DFT results

When Zr2CP (P-3m1) is calculated with DFT-PBEsol, the electronic density of states near the Fermi level (within about 0.2 eV) is 0.585 states/eV per atom, the average v_F is 3.184 10⁵ m/s, the Voigt–Reuss–Hill shear modulus is 69.24 GPa, the Young's modulus (Voigt–Reuss–Hill average) is 183.7 GPa, the second-order elastic constant C11 is 297.1 GPa and the second-order elastic constant C12 is 107.5 GPa.
We ran PW91 on Cu3Au-type Pt3Zn and found that its electronic density of states near the Fermi level (within about 0.2 eV) is 0.849 states/eV per atom and its average v_F is 4.500 10⁵ m/s.
We ran DFT-PBEsol on hcp Y (No. 194) (at p = 2 GPa) and found that its electronic density of states near the Fermi level (within about 0.2 eV) is 1.904 states/eV per atom, its average v_F is 2.608 10⁵ m/s, its Voigt–Reuss–Hill shear modulus is 26.86 GPa, its Young's modulus (Voigt–Reuss–Hill average) is 67.76 GPa, its second-order elastic constant C11 is 80.56 GPa and its second-order elastic constant C12 is 26.83 GPa. In experiments on Y (P63/mmc) at ambient pressure, the shear modulus is 25.6 GPa (CRC handbook value) and the Young's modulus is 63.5 GPa (CRC handbook value). In experiments on Y (hexagonal, P63/mmc) at ambient pressure, the C11 is 77.9 GPa (single crystal, 298 K, adiabatic) and the C12 is 28.5 GPa (single crystal, 298 K, adiabatic).
When Au (No. 225) (at p = 6 GPa) is calculated with DFT-PBEsol, the electronic density of states near the Fermi level (within about 0.2 eV) is 0.278 states/eV per atom, the average v_F is 13.49 10⁵ m/s, the Voigt–Reuss–Hill shear modulus is 29.64 GPa, the Young's modulus (Voigt–Reuss–Hill average) is 84.90 GPa, the second-order elastic constant C11 is 229.8 GPa and the second-order elastic constant C12 is 198.3 GPa. As measured, Au (Fm-3m) at ambient pressure has a Young's modulus of 77 GPa (298 K, commercial purity). As measured, Au (fcc, Fm-3m) at ambient pressure has a shear modulus of 28 GPa (polycrystal), a C11 of 191 GPa and a C12 of 163.1 GPa (298 K).
When VNbCN (No. 156) (at the lattice parameters of HfNbCN) is calculated with DFT-PBEsol, the electronic density of states near the Fermi level (within about 0.2 eV) is 0.667 states/eV per atom, the average v_F is 3.004 10⁵ m/s, the direction-averaged Drude plasma frequency is 4.136 eV, the Drude plasma frequency for light polarized in the basal plane is 4.017 eV, the ω_p ∥ c is 4.362 eV and the product of resistivity and electron mean free path, averaged over directions is 9.725 10⁻¹⁶ Ω m².
When L12 ScAl3 is calculated with DFT-PBEsol, the electronic density of states near the Fermi level (within about 0.2 eV) is 0.316 states/eV per atom, the Voigt–Reuss–Hill shear modulus is 73.48 GPa, the Young's modulus (Voigt–Reuss–Hill average) is 174.0 GPa, the second-order elastic constant C11 is 185.2 GPa, the second-order elastic constant C12 is 44.98 GPa and the second-order elastic constant C44 is 75.81 GPa. Measurements on it find a shear modulus of 68 GPa and a Young's modulus of 166 GPa (L1_2, 298 K).
When PdCuSnSb (No. 156) is calculated with DFT-PBEsol, the electronic density of states near the Fermi level (within about 0.2 eV) is 0.364 states/eV per atom, the average v_F is 9.120 10⁵ m/s, the direction-averaged Drude plasma frequency is 6.962 eV, the Drude plasma frequency for light polarized in the basal plane is 7.390 eV, the ω_p ∥ c is 6.013 eV and the product of resistivity and electron mean free path, averaged over directions is 10.16 10⁻¹⁶ Ω m².
We ran DFT-PBEsol on TaHf2N3 (P-6m2) (on the lattice of TaNb2N3) and found that its electronic density of states near the Fermi level (within about 0.2 eV) is 0.514 states/eV per atom, its direction-averaged Drude plasma frequency is 4.516 eV, its Drude plasma frequency for light polarized in the basal plane is 4.933 eV, its ω_p ∥ c is 3.539 eV, its product of resistivity and electron mean free path, averaged over directions is 10.08 10⁻¹⁶ Ω m² and its product of resistivity and electron mean free path in the ab plane is 8.065 10⁻¹⁶ Ω m².
We ran DFT-PBE on AlCu (No. 59) and found that its electronic density of states near the Fermi level (within about 0.2 eV) is 0.244 states/eV per atom and its average v_F is 8.270 10⁵ m/s.
When CaGa (No. 63) is calculated with DFT-PBEsol, the electronic density of states near the Fermi level (within about 0.2 eV) is 0.465 states/eV per atom, the average v_F is 5.497 10⁵ m/s, the Voigt–Reuss–Hill shear modulus is 27.65 GPa, the Young's modulus (Voigt–Reuss–Hill average) is 67.43 GPa, the Poisson's ratio (Hill) is 0.219 and the speed of sound (longitudinal, polycrystalline) is 4.571 km/s.
When α-NiS (No. 194) is calculated with DFT-PBE, the electronic density of states near the Fermi level (within about 0.2 eV) is 0.674 states/eV per atom, the Voigt–Reuss–Hill shear modulus is 22.97 GPa, the Young's modulus (Voigt–Reuss–Hill average) is 65.28 GPa, the second-order elastic constant C11 is 177.7 GPa, the second-order elastic constant C12 is 128.0 GPa and the second-order elastic constant C13 is 103.4 GPa.
When δ′-LiAl3 is calculated with DFT-PBE, the electronic density of states near the Fermi level (within about 0.2 eV) is 0.326 states/eV per atom, the average v_F is 11.54 10⁵ m/s, the Voigt–Reuss–Hill shear modulus is 41.29 GPa, the Young's modulus (Voigt–Reuss–Hill average) is 102.0 GPa, the second-order elastic constant C11 is 123.3 GPa and the second-order elastic constant C12 is 34.69 GPa.
When TaSiC2 (P-4m2) is calculated with DFT (r2SCAN), the electronic density of states near the Fermi level (within about 0.2 eV) is 0.216 states/eV per atom.
We ran DFT (LDA) on TaVN2 (No. 187) and found that its electronic density of states near the Fermi level (within about 0.2 eV) is 0.108 states/eV per atom.
We ran LDA+SOC on double hexagonal close-packed La and found that its electronic density of states near the Fermi level (within about 0.2 eV) is 1.556 states/eV per atom.
We ran PBEsol+SOC on TaMo2 (I4/mmm) and found that its electronic density of states near the Fermi level (within about 0.2 eV) is 0.432 states/eV per atom and its average v_F is 7.757 10⁵ m/s.
We ran DFT (r2SCAN) on Nb2CSn MAX phase (P63/mmc) and found that its electronic density of states near the Fermi level (within about 0.2 eV) is 0.414 states/eV per atom.
We ran DFT-PBE on AgAuSn (I4/mmm) and found that its electronic density of states near the Fermi level (within about 0.2 eV) is 0.366 states/eV per atom, its Voigt–Reuss–Hill shear modulus is 18.02 GPa, its Young's modulus (Voigt–Reuss–Hill average) is 50.35 GPa, its second-order elastic constant C11 is 92.89 GPa, its second-order elastic constant C12 is 80.81 GPa and its second-order elastic constant C13 is 70.06 GPa.
We ran BLYP on NbC (P63/mmc) (on the lattice of NbN) and found that its electronic density of states near the Fermi level (within about 0.2 eV) is 0.598 states/eV per atom.
We ran DFT-PBE on L10 AuCu (No. 123) and found that its electronic density of states near the Fermi level (within about 0.2 eV) is 0.314 states/eV per atom and its average v_F is 11.18 10⁵ m/s.
When Ta2Si (P-3m1) is calculated with DFT-PBEsol, the electronic density of states near the Fermi level (within about 0.2 eV) is 0.418 states/eV per atom, the average v_F is 4.746 10⁵ m/s, the direction-averaged Drude plasma frequency is 4.576 eV, the Drude plasma frequency for light polarized in the basal plane is 4.836 eV, the ω_p ∥ c is 4.007 eV and the product of resistivity and electron mean free path, averaged over directions is 14.69 10⁻¹⁶ Ω m².
We ran DFT-PBE on A15 V3Pt (No. 223) and found that its electronic density of states near the Fermi level (within about 0.2 eV) is 1.346 states/eV per atom.
When HfMoC2 (No. 115) is calculated with DFT-PBEsol, the electronic density of states near the Fermi level (within about 0.2 eV) is 0.497 states/eV per atom and the average v_F is 3.941 10⁵ m/s.
We ran DFT-PBE on TaVC2 (No. 187) (at the lattice parameters of TaNbC2) and found that its electronic density of states near the Fermi level (within about 0.2 eV) is 0.655 states/eV per atom and its average v_F is 3.897 10⁵ m/s.
When Ca2N (No. 166) is calculated with r²SCAN+SOC, the electronic density of states near the Fermi level (within about 0.2 eV) is 0.261 states/eV per atom and the average v_F is 5.285 10⁵ m/s.
We ran DFT-PBEsol on TaP (No. 187) and found that its electronic density of states near the Fermi level (within about 0.2 eV) is 0.153 states/eV per atom, its average v_F is 3.655 10⁵ m/s, its Voigt–Reuss–Hill shear modulus is 133.4 GPa, its Young's modulus (Voigt–Reuss–Hill average) is 332.0 GPa, its second-order elastic constant C11 is 309.1 GPa and its second-order elastic constant C12 is 125.7 GPa.
We ran MS2 on ordered Si0.5Sn0.5 (No. 166) and found that its electronic density of states near the Fermi level (within about 0.2 eV) is 0.158 states/eV per atom and its average v_F is 4.231 10⁵ m/s.
We ran PBE+SOC on purple plague (AuAl2) and found that its electronic density of states near the Fermi level (within about 0.2 eV) is 0.284 states/eV per atom and its average v_F is 10.27 10⁵ m/s.
When D022 VAl3 (I4/mmm) is calculated with DFT-PBEsol, the electronic density of states near the Fermi level (within about 0.2 eV) is 0.206 states/eV per atom, the average v_F is 2.156 10⁵ m/s, the Voigt–Reuss–Hill shear modulus is 104.8 GPa, the Young's modulus (Voigt–Reuss–Hill average) is 246.7 GPa, the second-order elastic constant C11 is 236.1 GPa and the second-order elastic constant C12 is 100.8 GPa.
When TiTaRu2 (No. 187) is calculated with DFT-PBEsol, the electronic density of states near the Fermi level (within about 0.2 eV) is 0.924 states/eV per atom, the average v_F is 3.587 10⁵ m/s, the direction-averaged Drude plasma frequency is 5.202 eV, the Drude plasma frequency for light polarized in the basal plane is 5.886 eV, the ω_p ∥ c is 3.448 eV and the product of resistivity and electron mean free path, averaged over directions is 8.277 10⁻¹⁶ Ω m².
When V3Ir (No. 223) (at the lattice parameters of Ti3Ir) is calculated with DFT (LDA), the electronic density of states near the Fermi level (within about 0.2 eV) is 0.806 states/eV per atom.
When RuO2 (P42/mnm) is calculated with DFT (r2SCAN), the electronic density of states near the Fermi level (within about 0.2 eV) is 0.485 states/eV per atom, the direction-averaged Drude plasma frequency is 3.402 eV, the Drude plasma frequency for light polarized in the basal plane is 3.458 eV, the ω_p ∥ c is 3.287 eV, the product of resistivity and electron mean free path, averaged over directions is 14.40 10⁻¹⁶ Ω m² and the product of resistivity and electron mean free path in the ab plane is 13.91 10⁻¹⁶ Ω m². Measurements on RuO2 (P42/mnm) find a plasma energy of 5.22 eV (Drude term of Drude-Lorentz fit, bulk) and a plasma energy of 3.16 eV (in the basal plane, for light polarised along a, at 10 K and at room temperature, from optical reflectivity, on a single crystal).